Fe23Hf6 (Fm-3m) was studied in r2SCAN, where its volume equals 13.6 Å3/atom. Within r2SCAN, PaAcO4 (R-3m) is found to have a volume of 14.9 Å3/atom. Within r2SCAN, CaSiTeO6 (P312) is found to have a volume of 11.8 Å3/atom. Within r2SCAN, W2Li3N4 (P-6m2) is found to have a volume of 9.1 Å3/atom. Experiment gives Rb4SnO4 (P-1) a volume of 22.45 Å³/atom (293 K, diffraction). Rb4SnO4 (P21/c) was studied in r2SCAN, where its volume equals 22.9 Å3/atom. Al2ZnGeSb4 (I-42m) was studied in r2SCAN+rVV10, where its volume equals 28.7 Å3/atom. As measured, In2Ge2O7 (C2/m) has a volume of 12.54 Å³/atom (diffraction). Within r2SCAN, In2Ge2O7 (Fd-3m) is found to have a volume of 10.5 Å3/atom. Within r2SCAN, Ti2Ca3O7 (Pnma) is found to have a volume of 11.9 Å3/atom. Within r2SCAN+rVV10, NbNaTe2 (P6_3/mmc) is found to have a volume of 25.1 Å3/atom. Experimentally, Zn2GeO4 (R-3) has a volume of 13.41 Å³/atom (diffraction). tetragonal inverse spinel zinc germanate was studied in r2SCAN, where its volume equals 10.4 Å3/atom. Within r2SCAN+rVV10, ZnCs2Te2 (Ibam) is found to have a volume of 41.9 Å3/atom. Within r2SCAN+D4, GeSeS (Pmmn) is found to have a volume of 24.1 Å3/atom. VMnSiO4 (Imma) was studied in r2SCAN+U, where its volume equals 10.2 Å3/atom. Within r2SCAN, Rh7Ag2In8 (I4/mmm) is found to have a volume of 16.9 Å3/atom. Cs2PbGe (Ibca) was studied in r2SCAN, where its volume equals 44.0 Å3/atom. Cu3Ti2Nb2O12 (Pn-3) was studied in r2SCAN+U, where its volume equals 10.8 Å3/atom.